Computed values

zinc-blende GaP (F-43m)
functional: PET-OMat (a learned potential that was trained on PBE), at its own relaxed structure and not DFT's
formation energy: -0.42 eV/atom
observed: formation enthalpy -100.2 kJ/mol (zincblende, 298 K)

delafossite LaCuO2 (R-3m)
functional: r2SCAN+D4
formation energy: -2.51 eV/atom

Ru2TiGe (Fm-3m)
functional: AM05
volume: 13.5 Å³/atom

manganese metasilicate clinopyroxene
functional: rev-vdW-DF2
isotropic shear modulus: 40.3 GPa
isotropic Young's modulus: 104 GPa
isotropic Poisson's ratio: 0.292
elastic constant C11: 126 GPa
elastic constant C12: 53.2 GPa
elastic constant C13: 58.8 GPa

Nb3Br8 (R-3m)
functional: vdW-DF-cx
lattice constant a: 7.042 Å
lattice constant c: 38.733 Å
observed: a = 7.08, c = 38.975 Å (β)

H$_{4}$B$_{2}$O$_{4}$ (tetrahydroxydiboron) (P2$_{1}$/c)
functional: r2SCAN0
lattice constant a: 7.496 Å
lattice constant b: 7.635 Å
lattice constant c: 7.068 Å
cell angle β: 116.84 degrees

SrZrO3 (Pnma), on the r2SCAN structure
functional: G0W0 from HSE06
calculated least direct gap: 6.36 eV

SrGa$_{2}$S$_{4}$ (strontium thiogallate) (Fddd), single point on the r2SCAN geometry
functional: CAM-B3LYP
calculated band gap: 6.75 eV
observed: band gap 4.4 eV (orthorhombic)

BeTe (F-43m)
functional: r2SCAN+D3
formation energy: -0.44 eV/atom

half-Heusler TiCoSb (F-43m)
functional: vdW-DF-cx
elastic constant C33: 282 GPa
elastic constant C44: 71.4 GPa
elastic constant C66: 71.4 GPa

AgGaTe$_{2}$ (silver gallium telluride) (I$\bar{4}$2d)
functional: revPBE
lattice constant a: 6.483 Å
lattice constant c: 12.424 Å
observed: a = 6.3 Å (chalcopyrite, 300 K)

LiI (Fm-3m), on the r2SCAN+rVV10 structure
functional: r2SCAN+rVV10 with independent particles and G0W0's gap
electronic permittivity: 3.72
observed: electronic permittivity 3.8

cassiterite (tin dioxide)
functional: r2SCAN+D3
isotropic shear modulus: 99.1 GPa
isotropic Young's modulus: 257 GPa
isotropic Poisson's ratio: 0.298
elastic constant C11: 258 GPa
elastic constant C12: 180 GPa
elastic constant C13: 155 GPa
observed: shear modulus 98 GPa (polycrystal, ultrasonic), Young's modulus 262 GPa (single crystal, Voigt-Reuss-Hill average of ultrasonic elastic constants), Poisson's ratio 0.29 (298 K), C11 261.7 GPa (cassiterite (rutile structure), 298 K), C12 177.2 GPa (single crystal), C13 155.5 GPa (single crystal)

Nb$_{5}$Si$_{3}$ (pentaniobium trisilicide) (I4/mcm)
functional: DFT (r2SCAN)
volume: 16.1 Å³/atom
observed: volume 16.03 Å³/atom (diffraction)

CeCoIn$_{5}$ (P4/mmm)
functional: revPBE
isotropic shear modulus: 36.9 GPa
isotropic Young's modulus: 91.8 GPa
isotropic Poisson's ratio: 0.245
elastic constant C11: 111 GPa
elastic constant C12: 32.2 GPa
elastic constant C13: 36.0 GPa

Tl$_{2}$O$_{3}$ (thallium(III) oxide) (Ia$\bar{3}$)
functional: PBE+D3
volume: 15.3 Å³/atom
observed: volume 14.61 Å³/atom (diffraction)